Computed values

PbGe3Br8 [R-3m] / r2SCAN+rVV10 / hole mass (in the ab plane) 2.1 m_e / hole mass (along c) 1.5 m_e
Ta2NbB4 [Immm] / r²SCAN / bulk modulus 301 GPa
YHf3Ru4 [R-3m] / r²SCAN / absorption of a small sphere in water (400 to 700 nm) 12 μm²/μm³ / absorption of a small sphere in water (700 to 1350 nm) 4.8 μm²/μm³
La2CoRh4P3 [P-4m2] / r²SCAN / hydrostatic bulk modulus 159 GPa
C10H28Cl2N2O2S2 [P-1] / r2SCAN+rVV10 / bulk over shear modulus 2.45 / longitudinal sound speed 4.03 km/s / transverse sound speed 2.07 km/s / mean sound speed 2.32 km/s / Debye temperature 334 K / minimum lattice thermal conductivity 1.1 W/(m K)
CsK2AlO3 [C2/m] / r²SCAN / energy above hull 3 meV/atom / cohesive energy 4.21 eV/atom / density 3.60 g/cm³
alpha-K2CO3 / r²SCAN / energy above hull 15 meV/atom / cohesive energy 4.87 eV/atom / density 2.35 g/cm³; vs expt.: K2CO3 (monoclinic, P21/c): density 2.43 g/cm³ (given as specific gravity)
SrMoO4 [C2/m] / r²SCAN / gap slope with pressure -5.9 meV/GPa / calculated gap slope with log volume 0.27 eV / calculated least direct gap slope with log volume 0.21 eV / hydrostatic bulk modulus 45.8 GPa; vs expt.: SrMoO4 (scheelite, I41/a): bulk modulus 71 GPa (powder, 300 K, high-pressure x-ray diffraction)
C12H8CoN4 [C2/c] / r2SCAN+rVV10 / shear modulus 11.9 GPa / Young's modulus 30.0 GPa / Poisson ratio 0.26 / density 1.73 g/cm³ / hydrostatic bulk modulus 8.8 GPa / universal anisotropy index 16
LaBiV2O8 [I-4m2] / r²SCAN / electron density of states mass 2.9 m_e / effective density of conduction states at 300 K 1.3e+20 per cm³ / distance to the next conduction band 0.27 eV / hole mass 1.8 m_e / hole density of states mass 3.1 m_e / effective density of valence states at 300 K 1.4e+20 per cm³
Ag3Zn2Ga6 [R-3m] / r²SCAN / bulk modulus 77 GPa
KNbF6 [P42/mcm] / r²SCAN / elastic constant (C11) 31.2 GPa / elastic constant (C12) 21.2 GPa / elastic constant (C13) 16.3 GPa / elastic constant (C33) 29.2 GPa / elastic constant (C44) 1.2 GPa / elastic constant (C66) 9.9 GPa
Ru5Si3 [P63/mcm], 99Ru Mössbauer spectrum / r²SCAN / mean isomer shift against Ru metal -0.50 mm/s
BaPd4B [Pnma] / r²SCAN / nearest neighbours (Pd–B) 2.09 Å / nearest neighbours (Ba–Pd) 3.11 Å
Hf2V3Cr [R-3m] / r²SCAN / mean Bader charge (Hf) 0.99 e / mean Bader charge (V) -0.33 e / mean Bader charge (Cr) -1.00 e
RaSr3Pb2 [Pmc21] / r²SCAN / mean Bader charge (Ra) 1.12 e / mean Bader charge (Sr) 1.27 e / mean Bader charge (Pb) -2.46 e